1. CsCl-type ScAl: PBEsol+U volume 18.7 A^3/atom
2. rhombohedral InGaSbAs in R3m: GGA-PBEsol (remark: doubtful) formation energy per atom -0.09 eV/atom
3. orthorhombic Li2CoCl4 in Cmmm: HSE (remark: doubtful: the run may have ended in a false, metastable or unconverged electronic or spin state) maximum local spin moment 2.677 μB [observed: ordered moment 2.1 μB (for Co, 1.5 K, zero-field neutron powder diffraction)]
4. SrPbAsI in Pmm2: rev-vdW-DF2 volume 47.3 A^3/atom
5. monoclinic Al3GaO6 in Cm, +1.5% biaxial strain in the (010) plane: GGA-PBE volume 10.3 A^3/atom
6. trigonal Sn2S3Se in P3m1, -1% biaxial strain in the (0001) plane: optB88-vdW volume 24.4 A^3/atom
7. α-manganese telluride, -3% biaxial strain in the (0001) plane: GGA-PBE mean Fermi speed 3.501 10⁵ m/s, maximum local spin moment 3.784 μB, mean in-plane normal stress in the tension-positive convention -2.311 GPa [observed: unstrained MnTe (NiAs type, P63/mmc): ordered moment 5 μB (for Mn)]
8. PdPtSeTe in Pmm2: r²SCAN (remark: doubtful: it includes the strain energy of another functional's geometry) formation energy per atom -0.32 eV/atom